DFT results

compound, space group, case, theory, remark, result, lab value
Zr3CN2, P-3m1, "substitutional chlorine impurity at the nitrogen site (ClN), 1 in 8", DFT-LDA, -, DOS within ~0.4 eV of E_F 0.292 states/eV per atom, -
CoNiSi4, P4/mmm, under -2% of biaxial strain in the (001) plane, DFT (PBEsol), -, DOS within ~0.4 eV of E_F 0.184 states/eV per atom, -
AgCuAl3, P3m1, "neutral aluminum vacancy (VAl) (12-fold site), 30-atom cell", r2SCAN meta-GGA, -, DOS within ~0.4 eV of E_F 0.261 states/eV per atom, -
ordered Hf0.5Ti0.5C, R-3m, "neutral carbon vacancy (VC), 28-atom cell", DFT (PBEsol), -, DOS within ~0.4 eV of E_F 0.210 states/eV per atom, -
Pt3In7, Im-3m, -, DFT (PBE), doubtful, DOS within ~0.4 eV of E_F 0.273 states/eV per atom, -
FeAl, R-3m, -, WC, -, DOS within ~0.4 eV of E_F 1.062 states/eV per atom; electron spin polarization in an energy window around E_F -61.79 %; maximum site-projected spin moment 0.707 μ_B, FeAl (Pm-3m): ordered moment 0 μB (for Fe)
ordered Sn0.125Ge0.625Si0.25, R3m, "substitutional antimony impurity at the silicon site (SbSi) (next to 1 Si and 3 Sn), 25% Sb", r2SCAN meta-GGA, -, DOS within ~0.4 eV of E_F 0.205 states/eV per atom, -
9R Li, R-3m, "neutral Li vacancy (site 1 of 2), 48-atom cell", rSCAN, -, DOS within ~0.4 eV of E_F 0.435 states/eV per atom, -
ordered Ta0.5Nb0.5N, Pmm2, "substitutional oxygen impurity at the nitrogen site (ON) (next to 2 Nb and 4 Ta), 12.5% O", DFT (PBEsol), doubtful, DOS within ~0.4 eV of E_F 0.165 states/eV per atom, -
Pd3Pt2NiSi2Ge, Pm, -, revTPSS, -, DOS within ~0.4 eV of E_F 0.249 states/eV per atom, -
CuSnO2, P4/nmm, -, optB88-vdW, -, DOS within ~0.4 eV of E_F 0.301 states/eV per atom, -
LiSr4Mg, I422, "neutral strontium on the magnesium site (SrMg), 24-atom cell", DFT (PBEsol), -, DOS within ~0.4 eV of E_F 1.189 states/eV per atom, -